{"compound": "InCuAgTe3", "space_group": "Cm", "method": "r2SCAN meta-GGA", "volume per atom [Å3/atom]": 30.5}
{"compound": "AlPSe", "space_group": "P21/m", "method": "DFT-LDA", "orientationally averaged effective hole mass (harmonic average) [m_e]": 0.672}
{"compound": "ordered In0.5Sc0.5N", "space_group": "P-3m1", "system": "P-3m1 chemical order, 25% hetero-pairs", "method": "DFT-LDA", "remark": "doubtful: it includes the strain energy of another functional's geometry", "heat of formation [eV/atom]": -1.31}
{"compound": "Sr3SiO", "space_group": "Pnma", "method": "DFT (PBEsol)", "calculated band gap [eV]": 0.29, "expt.": "band gap 0.84 eV (powder, diffuse reflectance)"}
{"compound": "MnPd11", "space_group": "Immm", "system": "spins alternating (110) planes", "method": "DFT (PBEsol)", "volume per atom [Å3/atom]": 14.5}
{"compound": "AlRh2Np2", "space_group": "P4/mbm", "method": "PET-OMat-S (machine-learned potential)", "bulk modulus [GPa]": 116}
{"compound": "Ca4AgO5", "space_group": "I4/m", "method": "HSE06 hybrid DFT", "remark": "doubtful: it includes the strain energy of another functional's geometry", "heat of formation [eV/atom]": -2.37}
{"compound": "AuAg3La4", "space_group": "P4/mmm", "system": "under 1 GPa pressure", "method": "r2SCAN meta-GGA", "change in cell volume [%]": -1.642}
{"compound": "Ni6TiAs", "space_group": "P4/mmm", "method": "r2SCAN-L", "remark": "doubtful: it includes the strain energy of another functional's geometry", "heat of formation [eV/atom]": -0.28}
{"compound": "Ba2MnO3", "space_group": "P-3m1", "method": "PBEsol+U", "net magnetization [μB/atom]": 0.83}
{"compound": "TiBa2GeO6", "space_group": "P4/mmm", "method": "G0W0+BSE", "electron–hole binding energy of the lowest direct excitonic state [eV]": 0.585, "reflectance (589 nm) [%]": 15.31, "refractive index n (λ = 589 nm)": 2.285}
{"compound": "Nb6InGa", "space_group": "Pm-3", "system": "+2.4% uniaxial strain along [111], other dimensions held", "method": "PET-OMAD-S (machine-learned potential)", "strain energy per atom [meV per atom]": 5.580, "uniaxial normal stress (compression negative) [GPa]": 4.091}